Computed values

WC gives MnNiGe (P6<sub>3</sub>/mmc) (spins parallel) a cell volume per atom of 12.2 Å^3/atom.
DFT-r2SCAN predicts that chalcopyrite zinc tin nitride (I-42d) has a cell volume per atom of 13.5 Å^3/atom.
PET-OMat-S (machine-learned potential) predicts that Sc<sub>6</sub>Cu<sub>4</sub>AlIn (Fmmm) has a cell volume per atom of 18.5 Å^3/atom.
Experiment gives C7H7NO3S (P-1) a volume of 10.10 Å³/atom (120 K, diffraction). HSE06+D3 gives C7H7NO3S (P-1) a cell volume per atom of 10.1 Å^3/atom.
MACE-MPA-0 (machine-learned potential) predicts that Cd3MgS2Se2 (Cmmm) has a cell volume per atom of 21.7 Å^3/atom.
Experimentally, unstrained VPd3 (I4/mmm) has a volume of 14.34 Å³/atom (diffraction). r²SCAN-L gives VPd3 (Pm-3m) (-0.5% biaxial strain in the (001) plane) a cell volume per atom of 14.8 Å^3/atom.
DFT-PBEsol gives KCdGeO<sub>3</sub>F (P-6m2) a cell volume per atom of 17.0 Å^3/atom.
EAM (force field) predicts that Mo<sub>3</sub>Cu (Pm-3n) has a cell volume per atom of 15.5 Å^3/atom.
DFT-PBEsol predicts that Zr<sub>3</sub>TiCo<sub>4</sub>Ge<sub>4</sub> (Pm) (+0.8% uniaxial strain along [100]) has a cell volume per atom of 14.7 Å^3/atom.
DFT-PBEsol gives Pd<sub>2</sub>MnGa (Fm-3m) (at 10 GPa) a cell volume per atom of 13.5 Å^3/atom.
SevenNet-l3i5+D3(BJ) (machine-learned potential) predicts that CBrN (Pmmn) has a cell volume per atom of 21.3 Å^3/atom.
DFT-r2SCAN gives Pt<sub>7</sub>Ni<sub>5</sub> (Pmm2) (+2% biaxial strain in the (010) plane) a cell volume per atom of 14.0 Å^3/atom.
Measurements on Bi4Ti3O12 (Fmmm) at ambient pressure find a volume of 12.97 Å³/atom (diffraction). DFT-r2SCAN gives bismuth titanate (Bi<sub>4</sub>Ti<sub>3</sub>O<sub>12</sub>) (I4/mmm) (at 7.5 GPa) a cell volume per atom of 12.0 Å^3/atom.
DFT-r2SCAN predicts that IrPd<sub>8</sub> (I4/mmm) has a cell volume per atom of 14.8 Å^3/atom.
PET-OMat-S (machine-learned potential) gives In3N2As (I4/mmm) a cell volume per atom of 17.0 Å^3/atom.
SevenNet-l3i5 (machine-learned potential) predicts that Ba2NiO4 (Fd-3m) has a cell volume per atom of 17.9 Å^3/atom.